crystal	symmetry	system	theory	calculated smallest direct gap [eV]	experiment
Ba3PtO4	I4/mmm	+1% biaxial strain in the (001) plane, other dimensions held	DFT (LDA)	1.755	-
In2Ga5As7	R3m	-	DFT-HSE06	0.689	-
orthorhombic LiTiNO	Pmmn, No. 59	-	DFT-HSE06	2.256	-
monoclinic NaAlSe$_{2}$	C2, No. 5	-	r2SCANh	3.919	-
tetragonal LuMgNO	P4/mmm, No. 123	(110)-plane biaxial strain: +2%	r2SCAN50	5.040	-
tetragonal Au$_{2}$CdSiTe$_{4}$	I-42m, No. 121	-	HSE12s	0.444	-
ε-InSe	-	2 GPa	HSE06+D3(BJ)	1.197	InSe (P-6m2) at ambient pressure: band gap 1.31 eV (4 K, near-band-edge photoluminescence peak)
orthorhombic Li$_{2}$SiO$_{3}$	Cmc2$_{1}$, No. 36	-	DFT-HSE06	7.534	-
orthorhombic ordered In$_{0.5}$Al$_{0.5}$P$_{0.75}$As$_{0.25}$	Pmm2, No. 25	-	DFT-r2SCAN	1.553	-
low-temperature orthorhombic NaCN	Pmmn, No. 59	-	M06-HF	13.85	-
tetragonal GeS$_{2}$	I-42d, No. 122	[110] axis strained uniaxially by +2.4%	DD-RSH-CAM	4.405	-
tetragonal ordered CdSe$_{0.5}$Te$_{0.5}$	P-4m2, No. 115	uniaxial ε_[001] = -2.25%, ε$_{⊥}$ = 0	DFT-r2SCAN	0.993	-
Sr3BAsO3	P63/mmc	-	DFT-PBEsol	2.156	-
InAl5N4As2	R3	+0.8% biaxial strain in the (0001) plane	PBE0	3.056	-
cubic CaZrO3	Pm-3m	-	HISS	6.274	-
orthorhombic FrAuS	Cmcm, No. 63	-	DD-r2SCANH	3.111	-
Rb2LiBi	Cmcm	-	DFT-HSE06	0.992	-
zinc-blende MgSe	F-43m	at 1 GPa	DFT-PBEsol	2.609	MgSe (zinc blende, F-43m) at ambient pressure: band gap 4.05 eV (300 K)
tetragonal ZnGa$_{2}$GeN$_{4}$	I-42m, No. 121	lattice parameters set to ZnAl$_{2}$GeN$_{4}$ values	DFT-PBEsol	1.893	unstrained ZnGa2GeN4 (alloy, P63mc): band gap 3.02 eV
cubic NaCaSb	F-43m, No. 216	-	DFT-HSE06	2.449	-
Li2InO2F	P-3m1	-	DFT (LDA)	3.186	-
A-type Y$_{2}$O$_{3}$	P-3m1, No. 164	[1-100] axis strained uniaxially by +1.5%	M06-SX	6.324	unstrained Y2O3 (bixbyite, Ia-3): band gap 5.5 eV
tetragonal Sr$_{2}$HFCl$_{2}$	P-4m2, No. 115	-	DFT-HSE06	5.601	-
4H-SiC	-	10 GPa	GW (G₀W₀@HSE06)	4.731	SiC (3C, F-43m) at ambient pressure: smallest direct gap 6.0 eV (298 K)
trigonal ordered Sc$_{0.5}$Al$_{0.5}$N	P3m1, No. 156	(0001)-plane biaxial strain: -0.8%	RS-DDH	4.429	-
zinc-blende CdS	F-43m	-0.5% uniaxial strain along [001]	DFT (LDA)	0.794	unstrained CdS (sphalerite, F-43m): band gap 2.42 eV (298 K)
tetragonal MgAl$_{2}$GeN$_{4}$	I-42m, No. 121	(100)-plane biaxial strain: +1.5%	AM05	3.071	-
Hf2CN4	P-3m1	+1% uniaxial strain along [0001]	DD-PBE0	3.884	-
triclinic Mg$_{4}$Zn$_{2}$Te$_{3}$S$_{3}$	P1, No. 1	-	DFT (LDA)	1.770	-
monoclinic BeZn$_{3}$Se$_{4}$	Pm, No. 6	-	GW (G₀W₀@HSE06)	3.469	-
trigonal Ba$_{2}$Cd$_{2}$O$_{2}$SeTe	P3m1, No. 156	-	DFT-HSE06	1.726	-
KY2NbO6	C2/m	-	DFT-HSE06	5.470	-